First-principles data

Al2ScGaN4 [I-4m2, #119]
functional: HSE06
theoretical smallest direct gap: 3.280 eV

C16H6S6 [C2/c, #15]
functional: HSE06+D3(BJ)
theoretical E_gap: 2.18 eV

MnPt5Ga4 [P4/mmm]
functional: MACE-MPA-0 (machine-learned potential)
remark: without LO-TO splitting
highest Γ-point phonon frequency: 224 cm-1

Magnéli phase Ti9O17, ε_biax = -2% in the (010) plane
functional: r2SCAN+D3(BJ)-ATM
V/N: 10.2 Å³ per atom
experiment: unstrained Ti9O17 (P-1): volume 10.53 Å³/atom (diffraction)

Sn2Ge3SSe4 [R3m, #160]
functional: MACE-MPA-0 (machine-learned potential)
lowest ω_opt(Γ) (< 0 if imaginary): 33.59 cm-1

ZnYIn [P-62m, #189]
functional: PBEsol
V/N: 21.5 Å³ per atom

NiAs-type SnAu, -1.5% [0001] uniaxial strain
functional: PBEsol+D3(BJ)+SOC
electronic density of states near the Fermi level (within about 0.2 eV): 0.341 states/eV per atom
Fermi velocity averaged over the Fermi surface: 10.80 10⁵ m/s

Fe2CoAlC [P4/mmm], at 6 GPa
functional: LDA
electronic density of states near the Fermi level (within about 0.2 eV): 0.930 states/eV per atom
spin polarisation in the vicinity of the Fermi level: -6.64 %
largest on-site spin moment: 0.133 Bohr magnetons

Al4PtCoRh2 [R-3m, #166], ε_biax = -1% in the (0001) plane
functional: LDA
electronic density of states near the Fermi level (within about 0.2 eV): 0.622 states/eV per atom
spin polarisation in the vicinity of the Fermi level: 8.04 %
largest on-site spin moment: 0.385 Bohr magnetons

InHg2LiSe2S2 [P-4, #81], ε_biax = +1% in the (001) plane
functional: HSE06
theoretical E_gap: 1.53 eV

CuSmO3 [Pm-3m, #221]
functional: TM
V/N: 10.9 Å³ per atom

LuF3 [Pmmn, #59]
functional: PBE0-1/3
theoretical E_gap: 10.44 eV

YNaRbCsCl6 [F-43m, #216], ε_biax = -0.8% in the (001) plane
functional: PBEsol
lowest ω_opt(Γ) (< 0 if imaginary): -43.79 cm-1
average ε∞: 2.810
static refractive index n(0) averaged over directions: 1.676
signed birefringence (nε − nω): 0.000

Al5Ni2Mn [I4/mmm, #139]
functional: PBEsol
theoretical density: 4.923 g/cm3
avg. NN distance rNN: 2.523 angstrom
a: 3.849 angstrom
lattice constant c: 13.99 angstrom
mean Ni-site bond distance (CN = 12): 2.557 angstrom

FeCo [Pnma]
functional: r2SCAN
V/N: 11.5 Å³ per atom
experiment: FeCo (Pm-3m): volume 11.66 Å³/atom (diffraction)

In2Ir [Fm-3m, #225]
functional: LAK
V/N: 22.5 Å³ per atom